At the DFT-LDA level, Al2 As1 Ga1 N4 [Pm] shows a volume of 11.2 Å³ per atom.
At the PET-OMAD-S (machine-learned potential) level, Na2CdSnSe4 [C2/m] (-0.75% biaxial strain in the (010) plane) shows a volume of 23.6 Å³ per atom.
According to DFT-LDA, 1T-platinum disulphide (remark: doubtful: it relaxed to a cell whose proportions differ from the given one's by over 8%) has a volume of 16.5 Å³ per atom. Measurements on it find a volume of 18.26 Å³/atom (diffraction).
According to CHGNet 0.3.0 (machine-learned potential), scandium indium hafnium nitride (Sc2InHf2N5) [R-3m] (pressure: 12 GPa) has a volume of 11.7 Å³ per atom.
According to r²SCAN+rVV10, O6 Pb2 Sb1 Sc1 [P4/mmm] has a volume of 13.3 Å³ per atom.
According to GGA-PBEsol, mercury cadmium selenide (HgCdSe2) [P3m1] has a volume of 28.6 Å³ per atom.
At the GGA-PBE level, Ag2CoSnS4 [I-42m] shows a volume of 23.2 Å³ per atom.
At the DFT-LDA level, BaSrTiSnO6 [Pmmm] shows a volume of 12.7 Å³ per atom.
At the GGA-PBE level, TiTa5Ru6 intermetallic [P2/m] (-1% equibiaxial strain in (010)) shows a volume of 15.6 Å³ per atom.
At the MEAM (force field) level, 33R-SiC [R3m] (-1.5% uniaxial strain along [11-20]) shows a volume of 10.3 Å³ per atom. When unstrained SiC (P3m1) is measured, the volume is 10.34 Å³/atom (diffraction).
At the MACE-MPA-0 (machine-learned potential) level, MnFePtNi intermetallic [P4mm] (-0.8% equibiaxial strain in (110)) shows a volume of 13.2 Å³ per atom.
At the GGA-PBE level, sodium bismuth selenide (NaBiSe2) [P4/mmm] shows a volume of 26.4 Å³ per atom.
According to PET-OMat-S (machine-learned potential), CoAg intermetallic [P-6m2] has a volume of 14.5 Å³ per atom.
According to GGA-PBE, T′-La-438 has a volume of 13.8 Å³ per atom. In experiments on La4Ni3O8 (I4/mmm), the volume is 13.72 Å³/atom (diffraction).
At the GGA-PBE level, Mn2Fe2PtNi5 intermetallic [P4mm] shows a volume of 12.2 Å³ per atom.
At the SevenNet-l3i5+D3(BJ) (machine-learned potential) level, 3R-moly disulfide [R3m] (+1.5% equibiaxial strain in (0001)) shows a volume of 17.7 Å³ per atom. Experimentally, unstrained MoS2 (R3m) has a volume of 17.73 Å³/atom (diffraction).
At the RPBE level, gamma-MoC [P-6m2] (at 12 GPa) shows a volume of 10.2 Å³ per atom.
At the MACE-MPA-0 (machine-learned potential) level, ruthenium silicide (Ru7Si4) [P-6m2] shows a volume of 14.1 Å³ per atom.
According to MACE-MPA-0 (machine-learned potential), FeMnNi2 intermetallic [F-43m] (remark: not the ground state) has a volume of 11.5 Å³ per atom.
According to AM05, w-boron nitride has a volume of 5.9 Å³ per atom. When BN (F-43m) is measured, the volume is 5.91 Å³/atom (diffraction).
At the PET-OMat-S (machine-learned potential) level, CdS (cadmium monosulfide) [R3m] shows a volume of 26.2 Å³ per atom. When CdS (F-43m) is measured, the volume is 24.81 Å³/atom (diffraction).
At the GFN1-xTB (tight binding) level, InP (indium monophosphide) [P63/mmc] shows a volume of 20.6 Å³ per atom. When InP (F-43m) is measured, the volume is 25.41 Å³/atom (diffraction).
At the r2SCAN meta-GGA level, gold germanide (Au2Ge) [Fd-3m] shows a volume of 19.7 Å³ per atom.
According to DFT-LDA, NiCu2Zn intermetallic [P4/mmm] (+0.8% uniaxial strain parallel to [110]) has a volume of 11.1 Å³ per atom. In the lab, unstrained NiCu2Zn (P4/mmm) shows a volume of 12.01 Å³/atom (diffraction).
According to PET-OMat-S (machine-learned potential), tungsten molybdenum nitride (WMo3N4) [P-6m2] has a volume of 10.1 Å³ per atom.
According to r2SCAN meta-GGA, potassium lanthanum tin oxide (KLaSn2O6) [P4/mmm] (+2.4% equibiaxial strain in (001)) has a volume of 13.9 Å³ per atom.
According to r2SCAN meta-GGA, Ti [Fm-3m] has a volume of 17.4 Å³ per atom. When Ti (P63/mmc) is measured, the volume is 17.66 Å³/atom (diffraction).
At the GGA-PBEsol level, barium lead zirconium oxide (Ba2PbZr3O9) [P4/mmm] (pressure: 7.5 GPa) shows a volume of 13.9 Å³ per atom.
At the PBE+SOC level, TaW2Mo intermetallic [F-43m] shows a volume of 16.4 Å³ per atom.
According to SevenNet-l3i5 (machine-learned potential), Zr2Ti2NbN5 [Immm] (at 8 GPa) has a volume of 10.7 Å³ per atom.
According to GGA-PBEsol, Br3 Cl3 Cs2 Pb2 [P-4m2] has a volume of 38.1 Å³ per atom.
At the MACE-MPA-0 (machine-learned potential) level, cubic perovskite SnHfO3 shows a volume of 14.2 Å³ per atom.